| formula | space group | case | method | result | expt. |
|---|---|---|---|---|---|
| Ge1 Ta1 | F-43m, cubic | - | r²SCAN+SOC | density of states within about 0.2 eV of the Fermi level 0.709 states/eV per atom; mean Fermi velocity 4.104 10⁵ m/s | - |
| InGa2AlP4 | Pm | - | DFT-LDA | hole mass (harmonic mean over directions) 0.229 m_e | - |
| Nb1 O9 Rb3 Ta2 | P-3m1, trigonal | - | SevenNet-l3i5 (machine-learned potential) | lowest optical phonon at the zone centre (negative if imaginary) -189.8 cm⁻¹ | - |
| Al1 Mn3 | I4/mmm, tetragonal | - | optB86b-vdW | magnetic moment 0.3 μB per atom | - |
| Cl1 H1 O1 Ti1 | Pmm2, orthorhombic | (001) in-plane biaxial strain of +0.8% | GGA-PBEsol | longest distance from H to its first shell of neighbours 0.995 Å; strain normal to the (001) plane -0.520 % | - |
| Ag2 Li1 | P2/m, monoclinic | +1% strain applied along the [010] axis | SevenNet-l3i5 (machine-learned potential) | energy relative to the unstrained cell 0.190 meV/atom; uniaxial stress, positive in tension 0.348 GPa | - |
| C4 Fe3 | Fd-3m, cubic | fixed Fe3O4 cell | GGA-PBEsol | mean distance to the nearest neighbour 1.907 Å; mean distance from the C site to its 4 nearest neighbours 1.999 Å | - |
| Zr2Co2In | P4/mbm | - | DFT-LDA | density of states within about 0.2 eV of the Fermi level 0.891 states/eV per atom | - |
| zinc-blende GaAs | F-43m | -3% biaxial strain in the (001) plane | r²SCAN | calculated band gap 1.1 eV | unstrained GaAs (zincblende, F-43m): band gap = 1.42 eV (300 K, spectroscopic ellipsometry) |
| Pd1 Ti2 Zn1 | P4/mmm, tetragonal | - | rVV10 | formation energy -0.3 eV per atom | - |
| N4 Nb2 Ta1 Ti1 | P3m1, trigonal | - | r²SCAN | volume 10 Å³ per atom | - |
| O10 Ta3 V1 | Pm, monoclinic | (001) biaxial strain, ε_∥ = +3.6%, ε_⊥ = 0 | DFT-LDA | mean distance to the nearest neighbour 1.845 Å; shortest distance from Ta to its first shell of neighbours 1.821 Å; longest distance from Ta to its first shell of neighbours 2.218 Å | - |
| Hf1 Li2 O6 W1 | C2, monoclinic | -0.8% strain applied along the [001] axis | CHGNet 0.3.0 (machine-learned potential) | volume 13 Å³ per atom | - |
| YTaO4 | Cmmm | - | GW (G0W0@PBEsol) | calculated smallest direct gap 4.267 eV | YTaO4 (C2/c): optical gap = 5.0 eV (single crystal, absorption edge from Tauc plots of polarized transmittance) |
| C2 Si1 Ti1 | R3m, rhombohedral | -0.8% strain applied along the [11-20] axis | MACE-MPA-0 (machine-learned potential) | volume 12 Å³ per atom | - |
| MnFe2Ni9 | P4/mmm | +1.6% biaxial strain in the (001) plane | PET-OMat-S (machine-learned potential) | volume 11 Å³ per atom | - |